Calculated properties

At the DFT-r2SCAN level, tetragonal In2SbSe in P4/mmm, #123 shows a DOS near E_F (about ±0.2 eV) of 0.306 states/eV per atom and a Fermi-surface average of v_F of 9.954 10⁵ m/s.
In the lab, Al (Fm-3m) shows a volume of 16.60 Å³/atom (diffraction). At the BEEF-vdW level, hexagonal close-packed Al shows a V/N of 16.4 Å3/atom.
According to DFT-r2SCAN, monoclinic Au2Ag5 in C2/m, #12 has a ρ of 12.77 g/cm^3, a nearest-neighbor distance averaged over all atoms of 2.892 Å, a unit-cell parameter a of 9.219 Å, a lattice parameter b of 4.088 Å, a c of 6.498 Å and a β (conventional cell) of 97.65 °.
At the DFT-r2SCAN level, orthorhombic NbRuRhPt in Pmmm, #47 shows an electron-phonon resistivity at 300 K of 9.8 uOhm cm.
Experimentally, unstrained MnCo2Si (full-Heusler, Fm-3m) has a band gap of 0 eV (metallic, no gap). At the DFT-PBEsol level, Heusler MnCo2Si in Fm-3m (+3% biaxial strain in the (110) plane) shows a calculated band gap of 0.00 eV.
Measurements on unstrained NiTiO3 (R-3) find a saturation moment per atom of 0.446 μB (in a saturating field, 1.5 K, pulsed-field magnetisation). At the DFT-HSE06 level, ilmenite NiTiO3 (+4.5% strain along [1-100], no Poisson relaxation) (remark: not the ground state) shows a net magnetization of 0.40 μ_B/atom.
At the DFT-HSE06 level, InAlGa2P4 in Amm2 shows a lowest zone-center optical phonon frequency (negative if imaginary) of 68.65 1/cm.
When CuGaS2 (chalcopyrite, I-42d) is measured, the band gap is 2.38 eV (298 K). At the WC level, rhombohedral CuGaS2 in R-3m, #166 shows a calculated lowest direct bandgap of 1.337 eV.
At the MACE-MPA-0 (machine-learned potential) level, hexagonal TaRhCo in P6_3/mmc, #194 (remark: without LO-TO splitting) shows a highest optical phonon frequency at Γ of 234 1/cm.
At the DFT-HSE06 level, trigonal MgZn3Se3Te in P3m1, #156 ((11-20) plane strained biaxially by -1%) shows a lowest zone-center optical phonon frequency (negative if imaginary) of 39.48 1/cm.
At the HSE03 level, hexagonal LiCaAs in P6_3/mmc, #194 (in the LiSrAs lattice) shows a calculated band gap of 1.57 eV.
At the DFT-HSE06 level, hexagonal Sr2ZnCuAs2 in P-6m2, #187 shows a V/N of 23.5 Å3/atom.